With HSE03, we obtain for Pt$_2$SrBaO$_6$ [P$\bar{6}$m2, hexagonal] (P = 5 GPa) a calculated smallest direct gap of 3.497 eV.
With PET-OMAD-S (machine-learned potential), we obtain for NiAl$_2$ [P$\bar{3}$m1, trigonal] (remark: without LO-TO splitting) a top optical phonon of 356 cm⁻¹.
With DFT-PBE, we obtain for a nanosheet of InBiSb$_4$Te$_9$ (remark: doubtful) an electron affinity of 4.30 eV.
With r²SCAN+rVV10, we obtain for Zr$_5$SnBa$_4$O$_{15}$ [Cmmm, orthorhombic] a hole mass (harmonic mean over directions) of 0.877 m_e.
Calculations on orthorhombic ZnSiN2 [Pna21] (+6.75% shear strain between [010] and [001]) with DFT-PBE yield a mean distance to the nearest neighbour of 1.826 Å, a shortest distance from N to its first shell of neighbours of 1.733 Å and a longest distance from N to its first shell of neighbours of 1.774 Å.
With DFT-PBE, we obtain for BAlAsSb [R3m, rhombohedral] an elastic constant C13 of 30.17 GPa, an elastic constant C33 of 178.0 GPa and an elastic constant C44 of 44.51 GPa.
Calculations on ReMo$_3$S$_8$ [Pmm2, orthorhombic] (under uniaxial strain of +0.5% in the [010] direction) with GFN1-xTB (tight binding) (remark: doubtful: it relaxed to a cell whose proportions differ from the given one's by over 8%) yield a volume of 17.8 Å³ per atom.
With DFT-PBEsol, we obtain for TaSiC$_2$ [P6$_3$mc, hexagonal] a volume of 12.2 Å³ per atom.
With MS2, we obtain for Al$_3$InP$_2$As$_2$ [Pm, monoclinic] (+2.4% biaxial (001) strain at constant perpendicular cell length) a hole mass (harmonic mean over directions) of 0.242 m_e.
With SevenNet-l3i5 (machine-learned potential), we obtain for SnTlF$_3$ [Pm$\bar{3}$m, cubic] a volume of 21.0 Å³ per atom.
Calculations on 1T-HfSe$_2$ (ε$_{biax}$ = +1.5% in the (0001) plane) with DFT (LDA) yield a lowest optical phonon at the zone centre (negative if imaginary) of 97.67 cm⁻¹.
Calculations on Ta$_2$ZrB$_3$ [P$\bar{3}$m1, trigonal] with DFT-PBE (remark: doubtful: it includes the strain energy of another functional's geometry) yield an energy of formation of -0.59 eV per atom.
Calculations on FeB [Pnma, orthorhombic] (ε$_{biax}$ = -1.5% in the (001) plane) with DFT-PBE yield a density of states within about 0.2 eV of the Fermi level of 0.756 states/eV per atom, a spin polarisation near the Fermi level of -69.55 % and a largest spin moment on one atom of 1.246 μB. In the lab, unstrained FeB (Pnma) shows an ordered moment of 1.1 μB (for Fe, 4 K, magnetisation).
Calculations on SnAl$_2$CaO$_6$ [R32, rhombohedral] (P = 10 GPa) with DFT-PBEsol yield a mean electron mass of 0.32 electron masses.
With DFT-PBEsol, we obtain for CuNaO$_2$ [P4/mmm, tetragonal] a volume of 11.2 Å³ per atom. In experiments on CuNaO2 (C2/m), the volume is 11.45 Å³/atom (diffraction).
With DFT-PBE, we obtain for 4H-SiC [P6$_3$mc, hexagonal] (under uniaxial strain of +2% in the [0001] direction) a lowest optical phonon at the zone centre (negative if imaginary) of 190.0 cm⁻¹, a mean electronic relative permittivity of 7.189, a long-wavelength refractive index (mean over directions) of 2.681 and a birefringence (extraordinary less ordinary index) of 0.088. In the lab, SiC (4-layer polytype, P63mc) shows a size of the birefringence of 0.0543 (doped, at 584 nm, interference fringes in a prism). In the lab, unstrained SiC (4H, P63mc) shows an electronic permittivity of 6.78 (along c) and a refractive index of 2.6.
With rev-vdW-DF2, we obtain for ReTaSe$_4$ [P$\bar{6}$m2, hexagonal] a lattice constant a of 3.418 Å, a lattice constant c of 12.51 Å, a density of 8.966 g/cm³ and a mean distance to the nearest neighbour of 2.564 Å.
With PET-OMAD-S (machine-learned potential), we obtain for ordered Zr$_{0.75}$Ti$_{0.25}$Si [Pm, monoclinic] (under uniaxial strain of -1% in the [010] direction) a volume of 16.6 Å³ per atom.
With PET-OMAD-S (machine-learned potential), we obtain for Cs2CuAlBr6 [Fm-3m] a volume of 28.0 Å³ per atom.
With PBE+D3(BJ), we obtain for MoTaN$_2$Br$_2$ [P$\bar{6}$m2, hexagonal] a volume of 15.5 Å³ per atom.
With DFT-PBE, we obtain for ZrHfPb$_2$O$_6$ [R3m, rhombohedral] (+2.4% biaxial (11$\bar{2}$0) strain at constant perpendicular cell length) a mean distance to the nearest neighbour of 2.131 Å, a shortest distance from Zr to its first shell of neighbours of 2.058 Å and a longest distance from Zr to its first shell of neighbours of 2.292 Å.
Calculations on NbCuK$_2$O$_4$ [P$\bar{6}$m2, hexagonal] with AM05 yield a density of states within about 0.2 eV of the Fermi level of 0.188 states/eV per atom.
Calculations on ordered W$_{0.25}$Mo$_{0.75}$S$_2$ [P$\bar{6}$m2, hexagonal] (under uniaxial strain of +0.75% in the [11$\bar{2}$0] direction) with PBE+D3(BJ) yield a hole mass (harmonic mean over directions) of 0.706 m_e, an energy relative to the unstrained cell of 0.589 meV/atom and a uniaxial stress, positive in tension of 1.620 GPa.
With DFT-PBE, we obtain for BiSn [Cmce, orthorhombic] (under uniaxial strain of -2.25% in the [010] direction) a longest distance from Sn to its first shell of neighbours of 3.745 Å and a mean transverse strain of 0.837 %.